First-principles data

## Hf1 In6 Mg2 Zr3 in I4mm
HSE results
V/N: 22.0 Å^3/atom

## TiPtS2Se2 in Cm
PET-MAD-S 1.6+D3(BJ) (machine-learned potential) results
formation energy per atom: -0.91 eV/atom

## Rh1 Ta1 in Cmcm
RPA@r2SCAN results
remark: doubtful: it includes the strain energy of another functional's geometry
formation energy per atom: -0.45 eV/atom

## α-Ge
r²SCAN results
remark: without LO-TO splitting
highest optical phonon frequency at Γ: 296 cm-1
expt.: highest zone-centre phonon = 300.7 cm⁻¹ (diamond, single crystal, 298 K, Raman scattering)

## CaAs2 in C2/m
GGA-PBEsol results
V/N: 23.4 Å^3/atom

## Hf1 S1 Te1 in C2/m
LDA results
formation energy per atom: -1.29 eV/atom

## Al5 Mn1 in P-62m, biaxial ε<sub>∥</sub> = +1.5%, (0001) plane
PET-OMat-S (machine-learned potential) results
V/N: 14.7 Å^3/atom

## Ga3AlN4 in P3m1, -1.2% biaxial strain in the (0001) plane
DD-r2SCANH results
theoretical E<sub>g</sub> (direct): 4.216 eV
expt.: Ga3AlN4 (alloy, P63mc): band gap = 3.95 eV (film, 106 nm, 300 K, spectroscopic ellipsometry)

## Co2 Pb1 Sc1 in Fm-3m
r2SCAN+rVV10 results
formation energy per atom: -0.10 eV/atom

## Ga2 In1 Se2 Te1 in P3m1
rVV10 results
remark: without LO-TO splitting
highest optical phonon frequency at Γ: 268 cm-1

## B1 Rh3 Zr1 in Pm-3m
GGA-PBEsol results
frequency of the lowest Γ-point optical mode (negative values denote imaginary frequencies): 125.4 cm-1

## Cu1 Ti1 Zr2 in P4/mmm, biaxial ε<sub>∥</sub> = +1%, (100) plane
HSE results
V/N: 19.1 Å^3/atom

## In3PTe2 in I4/mmm
MACE-MPA-0 (machine-learned potential) results
remark: doubtful: it relaxed to a cell whose proportions differ from the given one's by over 8%
frequency of the lowest Γ-point optical mode (negative values denote imaginary frequencies): 30.33 cm-1

## Al1 Cu3 O6 Sc2 in C2/m
GGA-PBEsol results
formation energy per atom: -2.31 eV/atom

## In1 Mg1 Sc1 Y1 in F-43m
PET-OMAD-S (machine-learned potential) results
V/N: 23.7 Å^3/atom

## CsRb3Te4 in Pm
r²SCAN results
Cs–neighbour distance averaged over the 11 closest atoms: 3.905 Å
Rb–neighbour distance averaged over the 11 closest atoms: 3.866 Å

## LiSrP in P-6m2, +2.4% biaxial strain in the (11-20) plane, other dimensions held
GGA-PBEsol results
frequency of the lowest Γ-point optical mode (negative values denote imaginary frequencies): 106.6 cm-1

## MgGa2Se4 in P-42m
GGA-PBEsol results
formation energy per atom: -0.74 eV/atom

## Ga1 Li1 Se2 in P-4m2
vdW-DF-C09 results
theoretical E<sub>g</sub> (direct): 1.311 eV
expt.: Ga1 Li1 Se2 (Pna21): band gap = 3.57 eV

## Al1 Ga1 In2 Se4 in C2
MACE-MPA-0 (machine-learned potential) results
remark: doubtful: the cell and its end members may not have kept one structure
E<sub>mix</sub> (ref. InGaSe<sub>2</sub> and InAlSe<sub>2</sub>, both C2/c): 3.554 meV/atom

## Ge1 Li2 S2 Se2 Sr1 in C2, biaxial ε<sub>∥</sub> = -1%, (001) plane
GGA-PBEsol results
V/N: 21.7 Å^3/atom

## Br6 K1 Na1 Pb1 Sn1 in R3
LDA results
remark: doubtful
⟨ε<sub>∞</sub>⟩: 4.453
zero-frequency electronic refractive index (directional average): 2.110

## Ag1 Al1 Te2 in P3m1
r²SCAN results
remark: without LO-TO splitting
highest optical phonon frequency at Γ: 298 cm-1

## Br1 C4 I1 K2 N4 in C2/m
r²SCAN results
G<sub>VRH</sub>: 3.87 GPa
Hill-averaged Young's modulus: 10.51 GPa
maximum phonon frequency at Γ (simulation cell): 2183 cm-1
Poisson's ratio (Hill): 0.357
longitudinal sound velocity v<sub>l</sub> (polycrystalline): 2.814 km s⁻¹
polycrystalline shear wave velocity: 1.328 km s⁻¹